DFT results

Task: estimate the PBE+D3(BJ) result for the tin molybdenum sulfide SnMoS4 in P-6m2.
Answer: lattice parameter along the a axis 3.367 Å and length of lattice vector c 11.89 Å

Q: What does PBEsol give for Ni3Sn4 intermetallic in C2/m?
A: The formation energy from the elements is -0.3 eV per atom.
As measured, it has a formation enthalpy of -168 kJ/mol (solution calorimetry in liquid tin).